beryllium silicon nitride (space group P-4m2) (temperature: 300) was studied in hybrid DFT (HSE06), where its HSE06 κph(300 K) along the crystallographic c axis from the Peierls–Boltzmann equation equals 182.16 W m⁻¹ K⁻¹.
zinc silicon diarsenide (space group Pmc21) was studied in G₀W₀@r2SCAN (with r2SCAN's spin-orbit coupling added), where its calculated smallest direct gap from G0W0 with spin-orbit coupling equals 1.15 eV and its calculated ΔEg (direct minus fundamental, SOC-corrected G0W0) equals 0.07 eV.
La2Y (space group P63/mcm) was studied in DFT (PBEsol), where its net spin moment equals 0.00 Bohr magnetons per atom.
Ti4RuOs3 (space group P4/mmm) was studied in DFT (r2SCAN), where its net spin moment equals 0.00 Bohr magnetons per atom.
Ba2C6F3 (space group P-3m1) was studied in DFT (r2SCAN), where its calculated band gap Eg equals 0.00 eV.
Within r2SCAN+rVV10, YRu2Si2 (space group I4/mmm) is found to have a modulus of elasticity in shear of 89 GPa and a Young modulus of 227 GPa.
CdZn2Ge3As2P4(132) (space group Fdd2) was studied in DFT (r2SCAN), where its specific surface energy equals 0.78 J/m².
Cu3NiO4 (space group C2/m) was studied in r2SCAN+U, where its ρ_calc equals 6.16 g/cm^3 and its ΔE vs. competing phases equals 77 meV per atom.
hexachlorobenzene (perchlorobenzene) was studied in HSE06+D3, where its E_form equals -0.11 eV atom⁻¹. As measured, it has a formation enthalpy of -127.6 kJ/mol (298 K, quoted from CRC Handbook).
TlSrMg3V3O12 (space group C2/c) (temperature: 300) was studied in Boltzmann equation in PET-MAD, on a structure that the potential relaxed and DFT didn't, where its coherence (tunnelling) conductivity normalised to total κL at room temperature (BTE, MLIP force constants) equals 38.86 %, its four-phonon scattering fraction for heat-carrying phonons at room temperature (BTE, MLIP) equals 6.0 %, its Λ at κ_cum/κL = 0.5 (MLP-based phonon BTE, 300 K) equals 4.3 nm, its a-axis lattice thermal conductivity at room temperature (BTE, machine-learned potential) equals 1.49 W m⁻¹ K⁻¹, its phononic thermal conductivity κph parallel to the crystallographic b axis at room temperature from the BTE with a machine learning potential (MLP) equals 1.23 W m⁻¹ K⁻¹ and its c-axis lattice thermal conductivity at room temperature from the Boltzmann transport equation with a machine-learned potential equals 1.95 W m⁻¹ K⁻¹.
Cu2Ga2Se3S (space group C2) was studied in DFT (r2SCAN), where its modulus of elasticity in shear equals 34 GPa and its Young modulus equals 88 GPa.
Within HSE06, on the structure from r2SCAN+rVV10, Bi3TaO7 (space group C2221) is found to have an ε∞ (HSE06) of 5.65.
Within DFT (r2SCAN), SrZn2P2 (space group P-3m1) (temperature: 300) is found to have a r2SCAN-BTE phonon thermal conductivity at room temperature, maximised over all directions of 9.23 W m⁻¹ K⁻¹, an average LTC at room temperature excluding isotope scattering, from r2SCAN Boltzmann transport calculations of 8.61 W m⁻¹ K⁻¹, a 4ph scattering rate Γ_4ph normalised by the total rate for heat-carrying modes at room temperature (BTE with r2SCAN force constants) of 10.8 %, a mean free path above which phonons carry half of the heat at room temperature (Boltzmann transport, r²SCAN) of 56.5 nm, a lattice thermal conductivity along the a axis at room temperature from the Boltzmann transport equation with r2SCAN of 9.23 W m⁻¹ K⁻¹ and a phonon thermal conductivity along b at room temperature from r²SCAN Boltzmann transport calculations of 9.23 W m⁻¹ K⁻¹.
Within perturbation theory (r2SCAN), CaMgSn2Te4 (space group P4mm) (temperature: 300, bands: hse06, carriers: holes, doping: 19) is found to have an ε_inf specified in the AMSET settings of 23.8.
Mg3WON3 (space group Pm-3m) was studied in DFT (r2SCAN), where its compression modulus equals 240 GPa.
Within DFT (r2SCAN), the (111) surface of C15 Laves phase BaPd2 (space group Fd-3m) is found to have a specific surface energy of 0.83 J/m².
Within DFT (r2SCAN), MgBe7O8 (space group P3m1) is found to have a modulus of elasticity in shear of 134 GPa and a Young modulus of 329 GPa.
Within r2SCAN+rVV10, Y4As3Se (space group Pm-3m) is found to have a calculated band gap Eg of 0.00 eV.
CdIn2SiP4(101) (space group I-42m) was studied in DFT (r2SCAN), where its specific surface energy equals 0.92 J/m².
NiGe2O6 (space group P42/mnm) was studied in DFT (r2SCAN), where its ρ_calc equals 6.05 g/cm^3, its ΔE vs. competing phases equals 50 meV per atom and its atomisation energy per atom equals 4.70 eV atom⁻¹.
Within r2SCAN, static, by perturbation theory, Sr2Sn2V4WMoO22 (space group P1) is found to have a powder-averaged static SHG coefficient of 5.98 pm/V and a maximum static SHG coefficient for parallel polarizations of 9.75 pm/V.
Within DFT (r2SCAN), ScCoAlB6 (space group Pmma) is found to have an E_form of -0.47 eV atom⁻¹.
MgZr2SnSe6 (space group R3) was studied in hybrid DFT (HSE06), where its calculated band gap Eg equals 1.01 eV.
Within DFT (r2SCAN), Pb2CdS3 (space group P-3m1) is found to have an atomic volume of 24.4 Å³ per atom.